Calculated properties

When Li2O (No. 225) is calculated with LDA, the volume is 7.6 Å³ per atom. When it is measured, the volume is 8.23 Å³/atom (diffraction).